Computed values

Ti2VRuN4 (P-6m2), on the lattice of Ti2ZrRuN4 | MS-PBEl | electronic DOS in a window of about ±0.2 eV centered on the Fermi energy 0.474 states/eV per atom
CoNiP (#129) | DFT (PBEsol) (remark: doubtful: the average over energy may be far from the value at the Fermi level itself, and can even change the other way) | electronic DOS in a window of about ±0.2 eV centered on the Fermi energy 0.210 states/eV per atom
Hf3SSe2Te3 (#156), -1.6% biaxial strain in the (0001) plane | r2SCAN+rVV10 | electronic DOS in a window of about ±0.2 eV centered on the Fermi energy 0.185 states/eV per atom | energy relative to the unstrained structure 4.929 meV atom⁻¹ | average in-plane stress (tensile positive) -1.753 GPa
Nb4V2Mo3 (#164) | DFT-LDA | electronic DOS in a window of about ±0.2 eV centered on the Fermi energy 1.032 states/eV per atom
HfCrN (P4/nmm), +2% uniaxial strain along [001] | BLYP | electronic DOS in a window of about ±0.2 eV centered on the Fermi energy 0.538 states/eV per atom | energy relative to the unstrained structure 3.932 meV atom⁻¹ | uniaxial stress σ (positive in tension) 5.418 GPa
Mg4PtCu3 (#123) | DFT-LDA | electronic DOS in a window of about ±0.2 eV centered on the Fermi energy 0.306 states/eV per atom
Au3Cu (Pmmn) | HSE06 hybrid DFT | electronic DOS in a window of about ±0.2 eV centered on the Fermi energy 0.263 states/eV per atom
CoPtNiSi6 (P3m1) | WC | electronic DOS in a window of about ±0.2 eV centered on the Fermi energy 0.187 states/eV per atom
FeGa (#221), on the lattice of AgGa | DFT (PBEsol) | electronic DOS in a window of about ±0.2 eV centered on the Fermi energy 1.459 states/eV per atom | mean Fermi speed 2.738 10⁵ m/s | spin polarization near EF -74.57 % | largest atomic spin magnetic moment 2.664 μB
WTa5Al2 (#115) | HSE06 hybrid DFT | electronic DOS in a window of about ±0.2 eV centered on the Fermi energy 1.077 states/eV per atom
BaLaAl2O6 (#123) | MS2 | electronic DOS in a window of about ±0.2 eV centered on the Fermi energy 0.720 states/eV per atom
ZrNb2WC4 (#160) | r2SCAN meta-GGA | electronic DOS in a window of about ±0.2 eV centered on the Fermi energy 0.314 states/eV per atom | GH 208.5 GPa | VRH Young's modulus 510.1 GPa | C11 573.5 GPa | C12 156.9 GPa | C13 188.6 GPa
SrVF6 (#225) | r2SCAN+SOC | electronic DOS in a window of about ±0.2 eV centered on the Fermi energy 0.991 states/eV per atom | largest atomic spin magnetic moment 0.996 μB | maximum absolute site-resolved orbital moment m_orb 0.120 μB
Ni2AuSn4 (#166), at 16 GPa | BLYP | electronic DOS in a window of about ±0.2 eV centered on the Fermi energy 0.313 states/eV per atom
Ag2Sb2SeS5 (#8), at 1.5 GPa | HSE06 hybrid DFT | electronic DOS in a window of about ±0.2 eV centered on the Fermi energy 0.399 states/eV per atom
MnAu4Zn3 (#139) | WC | electronic DOS in a window of about ±0.2 eV centered on the Fermi energy 0.265 states/eV per atom | spin polarization near EF -0.93 % | largest atomic spin magnetic moment 3.820 μB
Sc4Pt3Zn (#123), +0.8% biaxial strain in the (001) plane | r2SCAN meta-GGA | electronic DOS in a window of about ±0.2 eV centered on the Fermi energy 0.473 states/eV per atom | average in-plane stress (tensile positive) 1.621 GPa
LaLiCu2Ni2 (#164), +2% biaxial strain in the (10-10) plane | N12 | electronic DOS in a window of about ±0.2 eV centered on the Fermi energy 0.494 states/eV per atom | energy relative to the unstrained structure 3.560 meV atom⁻¹ | average in-plane stress (tensile positive) 1.952 GPa
FeRh3Al2 (#123), -0.8% biaxial strain in the (001) plane | rSCAN | electronic DOS in a window of about ±0.2 eV centered on the Fermi energy 0.361 states/eV per atom | spin polarization near EF -37.39 % | largest atomic spin magnetic moment 3.510 μB
Y2AuPd3 (#99), +1.5% uniaxial strain along [100] | r2SCAN meta-GGA (remark: doubtful) | electronic DOS in a window of about ±0.2 eV centered on the Fermi energy 0.387 states/eV per atom
HfCoNiSi3 (#160), +1.5% biaxial strain in the (0001) plane | vdW-DF | electronic DOS in a window of about ±0.2 eV centered on the Fermi energy 0.367 states/eV per atom
Sc6Bi2P (P-62m) | SCAN+rVV10 | electronic DOS in a window of about ±0.2 eV centered on the Fermi energy 1.135 states/eV per atom
rock salt ScSe, -1.5% biaxial strain in the (111) plane | GW (G0W0 from PBEsol) | electronic DOS in a window of about ±0.2 eV centered on the Fermi energy 0.558 states/eV per atom | mean Fermi speed 7.127 10⁵ m/s
EuCuAs (#129) | r2SCAN meta-GGA | electronic DOS in a window of about ±0.2 eV centered on the Fermi energy 0.969 states/eV per atom | spin polarization near EF 95.32 % | largest atomic spin magnetic moment 6.510 μB; vs experiment: EuCuAs (hexagonal BeZrSi-type, P63/mmc): ordered moment 6.95 μB (for Eu, 1.5 K, powder neutron diffraction)